| formula | symmetry | system | theory | result | measured |
|---|---|---|---|---|---|
| PtCu3 | C2/m | ε_biax = -2.25% in the (100) plane | r2SCAN meta-GGA | cell parameter a 8.760 angstrom; b lattice parameter 2.671 angstrom; unit-cell edge length c 4.308 angstrom; density ρ 13.04 g/cc; mean distance to the closest neighbouring atom 2.517 angstrom; shortest Cu–neighbor distance in the first coordination shell 2.500 angstrom | - |
| TaTiWC3 | I4mm | - | DFT (PBE) | computed band gap 0.00 eV | - |
| rutile SnO2 | - | ε_biax = -2.4% in the (110) plane | PET-MAD-S 1.6 (machine-learned potential) | frequency of the lowest Γ-point optical mode (negative values denote imaginary frequencies) 31.37 cm-1 | - |
| rock salt NaCl | - | at 4 gigapascals | GW (G0W0 from PBE) | computed band gap 8.58 eV | NaCl (NaCl structure, Fm-3m) at ambient pressure: band gap 8.6 eV |
| CdAu2Sn | F-43m | in the CdZn2Sn lattice | DFT-LDA | average electron speed at the Fermi level 11.51 10⁵ m/s | - |
| CuGaTi2O6 | R3 | +1.6% uniaxial strain along [1-100], other dimensions held | SevenNet-0 (machine-learned potential) | strain energy per atom 2.403 meV/atom; uniaxial stress σ (positive in tension) 4.493 GPa | - |
| Ga2Al2N3P | P3m1 | - | DFT (PBEsol) | computed band gap 0.00 eV | - |
| Hf3NbN4 | C2/c | - | DFT (PBE) | formation enthalpy -1.59 eV per atom | - |
| ordered InSe0.5S0.5 | P-6m2 | ε_biax = +1.6% in the (0001) plane | PBE+D3(BJ) | lattice strain Δd/d0 of the (0001) planes -1.141 % | - |
| Ca2SnPBr3 | P4/mmm | - | DFT-LDA | density of states N(E) averaged over approximately EF ± 0.2 eV 0.118 states/eV per atom | - |
| rock salt SrO | Fm-3m | - | PET-OMAD-S (machine-learned potential) | volume 16.8 Å^3/atom | volume 17.19 Å³/atom (298 K, diffraction) |
| LuGa2AlO6 | R3 | - | SevenNet-l3i5 (machine-learned potential) | incompressibility 177 GPa | - |
| MgCd2O3 | P-3m1 | - | MACE-MPA-0 (machine-learned potential) | volume 12.3 Å^3/atom | - |
| PbBaZr2O6 | P4/mmm | - | r2SCAN meta-GGA | cell parameter a 4.185 angstrom; unit-cell edge length c 8.364 angstrom; density ρ 7.062 g/cc; mean distance to the closest neighbouring atom 2.260 angstrom; shortest Zr–neighbor distance in the first coordination shell 2.070 angstrom; maximum first-shell bond length around zirconium 2.112 angstrom | - |
| hexagonal K3Sb | - | ε_biax = +1% in the (0001) plane | HSE06@PBE | computed band gap 0.96 eV | K3Sb (hexagonal, Na3As type, P63/mmc): band gap 1.1 eV (n-type) |
| hexagonal close-packed Mg | - | hexagonal close-packed starting structure | DFT (PBEsol) | density ρ 1.794 g/cc; mean distance to the closest neighbouring atom 3.158 angstrom; cell parameter a 3.180 angstrom; unit-cell edge length c 5.138 angstrom; closest interatomic contact involving magnesium 3.158 angstrom | density 1.74 g/cm³ (cast), a = 3.21 Å (hex) |